Simulation summary

Crystal  Space group  Functional  Remark  Result  experiment
tetragonal ZrCuGeP  P4/nmm  r²SCAN  -  bulk modulus 138 GPa  -
PtRhTe3  R-3m  r2SCAN+rVV10  metallic, and in good metals electrons carry most of the heat  bulk over shear modulus 2.62; longitudinal sound speed 3.14 km/s; transverse sound speed 1.58 km/s; mean sound speed 1.77 km/s; Debye temperature 184 K; minimum lattice thermal conductivity 0.43 W/(m K)  -
trigonal Ba3Fe2RhO9  P-3m1  HSE06  -  calculated least direct gap 1.17 eV  -
tetragonal Ba2La4Sb3O2  I4/mmm  r2SCAN+rVV10  -  volume 30 Å³/atom  -
Hf5SnSb2  I4/mcm  r²SCAN  -  interband ε2 (0.5 eV) 68; interband ε2 (0.75 eV) 37; interband ε2 (1 eV) 36; interband ε2 (1.25 eV) 31; interband ε2 (1.5 eV) 21; interband ε2 (2 eV) 17  -
tetragonal Sc2Ir5AlB2  P4/mbm  r²SCAN  -  energy of formation -1.0 eV/atom  -
trigonal Sc2MgPd3  P-3m1  r²SCAN  -  states at the Fermi level 0.52 per eV per atom  -
AgCuSbS4  Imma  r²SCAN  -  elastic constant (C44) 30.4 GPa; elastic constant (C55) 22.6 GPa; elastic constant (C66) 11.6 GPa  -
rhombohedral Ta2V3Al  R-3m  r²SCAN  -  absorption of a small sphere in water (400 to 700 nm) 12 μm²/μm³; absorption of a small sphere in water (700 to 1350 nm) 4.4 μm²/μm³  -
orthorhombic MgNiAl4  Cmcm  r²SCAN  metallic, and in good metals electrons carry most of the heat  bulk over shear modulus 1.87; longitudinal sound speed 6.95 km/s; transverse sound speed 3.88 km/s; mean sound speed 4.32 km/s; Debye temperature 508 K; minimum lattice thermal conductivity 1.3 W/(m K)  -
orthorhombic YbH2  -  r²SCAN  -  volume 11 Å³/atom  volume = 11.78 Å³/atom (diffraction)
tetragonal Sr2ZrPt7Ge3  I-4m2  r²SCAN  -  nearest neighbours (Pt–Ge) 2.47 Å; nearest neighbours (Pt–Pt) 2.85 Å; nearest neighbours (Zr–Pt) 2.85 Å; nearest neighbours (Sr–Pt) 3.12 Å  -
orthorhombic SrNiSn3  Pmn21  r²SCAN  -  mean Bader charge (Sr) 1.33 e; mean Bader charge (Ni) -0.63 e; mean Bader charge (Sn) -0.24 e  -
tetragonal PtAuGa4  P4/mmm  r²SCAN  -  field gradient Vzz (Ga) -3.14 ×10²¹ V/m²; field gradient's asymmetry (Ga) 0.91; quadrupole coupling size (Ga) 13.0 MHz; highest NQR line (Ga) 7.34 MHz  -
orthorhombic CaY3S4  Pmmm  r²SCAN  -  plasma frequency 4.89 eV; rms Fermi velocity 7.49 ×10⁵ m/s; resistivity times mean free path 16.2 ×10⁻¹⁶ Ω m²; lowest plasma frequency 3.16 eV; highest plasma frequency 5.96 eV; resistivity times mean free path along best axis 11.6 ×10⁻¹⁶ Ω m²  -
CrTa2S6  C2/m  r2SCAN+rVV10  -  electrons per atom (filled shells, Cr 3d) 4.8; band centre from the valence band top (filled shells, Cr 3d) -1.93 eV; electrons per atom (filled shells, Ta 5d) 3.6; electrons per atom (filled shells, S 3p) 4.5; band centre from the valence band top (filled shells, S 3p) -3.18 eV  -